Calculated properties

Within r2SCAN, A-type La2O3 is found to have a computed band-gap energy of 4.28 eV. In the lab, La2O3 (P-3m1) shows a band gap of 6.0 eV (approximate).

Within PBE0+D4, CsCu2Br3 in Cmcm (biaxially strained by -3.6% in the (001) plane) is found to have a computed lowest direct bandgap of 4.065 eV. Experimentally, unstrained CsCu2Br3 (Cmcm) has an optical gap of 3.89 eV (powder, photoluminescence excitation peak at room temperature).

cinnabar HgTe in P3_121 was studied in GW (G0W0@LDA), where its computed band-gap energy equals 0.63 eV. Measurements on HgTe (zincblende, F-43m) find a band gap of 0.0 eV (298 K, zero-gap, direct).

ordered Ta0.5Nb0.5N in P-6 (uniaxially strained by +3% along [0001]) was studied in PBEsol, where its cell volume per atom equals 11.4 Å^3/atom.

Within WC, Sr2ZrRuO6 in P4/mmm (remark: not the ground state) is found to have a magnetic moment per atom of 0.19 μB per atom.

Hf2ZrGeO8 in Pmm2 was studied in PBE, where its computed band-gap energy equals 2.09 eV.

MgPtTiO4 in Imma (-2% uniaxial strain along [001]) was studied in PBEsol, where its maximum distance from Mg to its first-shell neighbors equals 2.046 Å and its mean ε_trans equals 0.679 %.

Na2PtO6 in R-3 (P = 1.5 GPa) was studied in PBEsol (remark: doubtful), where its hole conductivity effective mass (directional harmonic mean) equals 2.392 m₀.

ScAl4BN6 in P3m1 was studied in PBE, where its computed band-gap energy equals 2.44 eV.

Al3InN4 in R-3m (at 20 GPa) was studied in vdW-DF-cx, where its computed lowest direct bandgap equals 3.795 eV.

Within PBEsol, Ti2ZrC3 in I4/mmm is found to have a formation enthalpy of -0.84 eV atom⁻¹.

MgZn2O3 in R3 (P = 15 GPa) was studied in GW (G0W0@PBEsol), where its computed band-gap energy equals 3.35 eV. As measured, MgZn2O3 (alloy, P63mc) has a band gap of 3.99 eV (film, optical transmission).

Within PBEsol, Ta3Ru8Al in R3m is found to have a computed band-gap energy of 0.00 eV.

A sheet of AgGaSeTe (on the lattice of InGaSeTe) was studied in rSCAN, where its electronic DOS in a window of about ±0.2 eV centered on the Fermi energy equals 0.570 states/eV per atom.

Within PBEsol, ordered Hf0.5Zr0.5O2 in Pc is found to have a hole conductivity effective mass (directional harmonic mean) of 1.931 m₀.

InGa2Al3N6 in P3m1 was studied in PBEsol+D3, where its computed band-gap energy equals 1.17 eV.

Ge7C in P3m1 was studied in GFN1-xTB (tight binding), where its lowest optical-branch frequency at the BZ center (negative for an imaginary mode) equals 34.62 cm^-1.

Within LDA, PdPt3Te4 in Cm (+2% biaxial strain in the (010) plane) is found to have a cell volume per atom of 22.6 Å^3/atom.

Ga3PAs2 in P3m1 (keeping the In3PAs2 lattice) was studied in PBEsol, where its incompressibility equals 20 GPa.

ordered LiTa0.5Nb0.5O3 in R3 was studied in MACE-MPA-0 (machine-learned potential), where its cell volume per atom equals 11.0 Å^3/atom.

AlBAs2 in P-6m2 was studied in rev-vdW-DF2, where its cell volume per atom equals 23.8 Å^3/atom.

Within mBJ, Al5B2P7 in Imm2 (biaxially strained by +3% in the (001) plane) is found to have a hole conductivity effective mass (directional harmonic mean) of 0.384 m₀.

SnPb3Se2Te2 in C2/m was studied in PBE (remark: doubtful), where its conduction-band effective mass equals 0.11 m₀.

Ni3Ag2Cu in P3m1 was studied in PBE, where its crystal density equals 9.316 g/cm3, its mean distance to the closest neighbouring atom equals 2.572 Å, its a-axis length equals 2.690 Å, its c-axis lattice parameter equals 25.90 Å and its avg. NN distance at the Ni site (12 neighbors) equals 2.634 Å.